Computed values

In the lab, LiGaO2 (Pna21) shows a band gap of 5.6 eV (powder, optical band gap). DD-RSH-CAM with spin-orbit coupling gives beta-lithium gallate a calculated Eg of 7.16 eV.
G0W0 with spin-orbit coupling gives Y2ScN3 [P-3m1] a calculated Eg of 1.08 eV.